Calculated properties

| crystal | space group | theory | theoretical energy gap [eV] | measured |
|---|---|---|---|---|
| orthorhombic Si2SeS3 | Cccm, No. 66 | r2SCAN+rVV10 | 2.50 | - |
| monoclinic NaCrTiO4 (sodium chromium titanium oxide) | P21/m, No. 11 | r2SCAN | 1.94 | - |
| tetragonal CaSiP2 | I-42d, No. 122 | HSEsol | 1.96 | - |
| orthorhombic BaNb2O4 (barium niobium oxide) | P212121, No. 19 | HSE06 | 1.45 | - |
| ZnCo2S4 | Fd-3m | HSE06 | 1.73 | - |
| rhombohedral Zr3Y2CN4 | R3m, No. 160 | r2SCAN | 0.00 | - |
| κ-Al2O3 | - | HSE06 | 7.04 | Al2O3 (R-3c): band gap 8.8 eV |
| triclinic PbLa3Mo6O24 (lead lanthanum molybdenum oxide) | P1, No. 1 | r2SCANh | 2.13 | - |
| trigonal intermetallic Na2Yb2Th5 | P-3m1, No. 164 | r2SCAN+rVV10 | 0.00 | - |
| Mg3InGaO6 | R3m | r2SCAN | 2.81 | - |
| Na5InTe3 | Pnma | r2SCAN+rVV10 | 2.01 | - |
| monoclinic Cu2TeSe2 | C2, No. 5 | HSE06 | 0.43 | - |
| orthorhombic Cu2SiO3 | Cmc21, No. 36 | B3LYP | 3.20 | - |
| monoclinic NbXeF7 | P21/c, No. 14 | HSE06 | 5.02 | - |
| monoclinic MgNb35N18 (magnesium niobium nitride) | Cm, No. 8 | r2SCAN | 0.00 | - |
| triclinic CuGeO3 | P-1, No. 2 | r2SCAN+U+rVV10 | 2.15 | CuGeO3 (orthorhombic chain germanate, Pmma): band gap 3.5 eV (optical absorption) |
| tetragonal TiSn2O4 (titanium tin oxide) | P42/mbc, No. 135 | r2SCAN+rVV10 | 1.18 | band gap 1.5 eV (powder, surface photovoltage spectroscopy) |
| monoclinic Ca6Ag2SnTe3 (calcium silver tin telluride) | C2/m, No. 12 | HSE06 | 0.23 | - |
| Li2MgSiTe4 | I-4 | HSE06+D3 | 2.48 | - |
| Ge2MoO6 | C2/m | HSE06 | 1.81 | - |
| tetragonal NaAlSe2 (sodium aluminum selenide) | I4/mcm, No. 140 | HSE06 | 3.29 | - |
| Sc3As5O12 | I-43m | r2SCAN | 3.32 | - |
| AgScHfSe4 | Imma | HSE06 | 1.15 | - |
| tetragonal Al6ZnAs4Se4 | I-4m2, No. 119 | r2SCAN+rVV10 | 1.94 | - |